According to GGA-PBEsol, ScCuSi2O6 (space group R32) (remark: without LO-TO splitting) has a top optical phonon of 835 cm⁻¹.
At the HSE06 hybrid DFT level, Cd3STe2 (space group Imm2) (remark: without LO-TO splitting) shows a top optical phonon of 260 cm⁻¹.
At the r2SCAN meta-GGA level, VAlGaInAs4 (space group Pm) (under uniaxial strain of +1.6% in the [100] direction) (remark: without LO-TO splitting) shows a top optical phonon of 345 cm⁻¹.
According to PET-MAD-S 1.6+D3(BJ) (machine-learned potential), rutile SnO2 (space group P42/mnm) (shear strain of +1.2% between the [001] and [110] directions) (remark: without LO-TO splitting) has a top optical phonon of 768 cm⁻¹. Experiment gives unstrained SnO2 (rutile, P42/mnm) a highest zone-centre phonon of 779.2 cm⁻¹ (powder, Raman).